{"formula": "InBr3", "sg": "C2/m, monoclinic", "xc": "MACE-MPA-0 (a learned potential that was trained on PBE), at its own relaxed structure and not DFT's", "formation energy [eV atom⁻¹]": -0.84, "experimental value": "formation enthalpy = -411.1 kJ/mol, or -1.065 eV/atom (298 K)"}
{"formula": "NZP-type RbTi2P3O12", "xc": "revPBE+D3", "volume per atom [A^3/atom]": 13.3, "experimental value": "volume = 12.97 Å³/atom (295 K, diffraction)"}